First-principles data

| Crystal | Space group | Method | Remark | Result | experiment |
|---|---|---|---|---|---|
| rhombohedral LaUO4 | R-3m, No. 166 | r2SCAN+U | - | electron density of states mass 14 m_e; effective density of conduction states at 300 K 1.3e+21 per cm³; distance to the next conduction band of its spin 0.07 eV; hole mass 4.7 m_e; hole density of states mass 7.7 m_e; effective density of valence states at 300 K 5.3e+20 per cm³ | - |
| orthorhombic Mn2Pt5Ga | Pbam, No. 55 | DFT (r2SCAN) | - | bulk modulus 206 GPa | - |
| KBiSn2Br8 | P2/m | r2SCAN shifted to the HSE06 gap + spin-orbit coupling | - | refractive index at 589 nm (along b) 2.51; refractive index at 589 nm (at 38° from a) 2.92; refractive index at 589 nm (at 39° from c) 3.16 | - |
| Tl3NdSm2S6 | C2/m | hybrid DFT (HSE06) | 4f levels left out | theoretical band gap 2.18 eV | - |
| CsRb2ZnCl5 | I4/mcm | r2SCAN+rVV10 shifted to the HSE06 gap | - | onset of direct absorption at 1 per μm 5.88 eV; theoretical onset above band gap 0.14 eV; onset of direct absorption at 10 per μm 6.96 eV; direct absorption at 589 nm 0.00 per μm; efficiency of an ideal solar cell 0.5 μm thick by direct absorption 0.0 % | - |
| tetragonal BaLu2PdO5 | P4/mbm, No. 127 | r2SCAN shifted to the HSE06 gap | - | refractive index at 589 nm (across c) 2.20; refractive index at 589 nm (along c) 2.32 | - |
| tetragonal In2Te2S | I41md, No. 109 | r2SCAN+rVV10 | elastically unstable | elastic constant (C11) 48.1 GPa; elastic constant (C12) 11.6 GPa; elastic constant (C13) 5.1 GPa; elastic constant (C33) 26.3 GPa; elastic constant (C44) 9.4 GPa; elastic constant (C66) -7.1 GPa | - |
| CoAs | P63/mmc | DFT (r2SCAN) | - | plasma frequency 4.52 eV; rms Fermi velocity 4.67 ×10⁵ m/s; resistivity times mean free path 11.6 ×10⁻¹⁶ Ω m²; lowest plasma frequency 4.26 eV; highest plasma frequency 4.64 eV; resistivity times mean free path along best axis 10.7 ×10⁻¹⁶ Ω m² | - |
| MnGa2O4 | I-4 | r2SCAN+U | - | hole mass (in the ab plane) 17 m_e; hole mass (along c) 14 m_e | - |
| monoclinic FeNi3 | C2/m, No. 12 | DFT (r2SCAN) | - | volume 10.9 Å³ per atom | FeNi3 (Pm-3m): volume = 11.14 Å³/atom (diffraction) |
| monoclinic CsCrP2Se2S5 | C2, No. 5 | r2SCAN+rVV10 | - | energy above hull 3 meV/atom; cohesive energy 3.63 eV/atom; density 3.30 g/cm³ | - |
| TiBr2 | P-3m1 | r2SCAN+U+rVV10 | - | quadrupole coupling size (Br) 6.74 MHz; highest NQR line (Br) 3.88 MHz | - |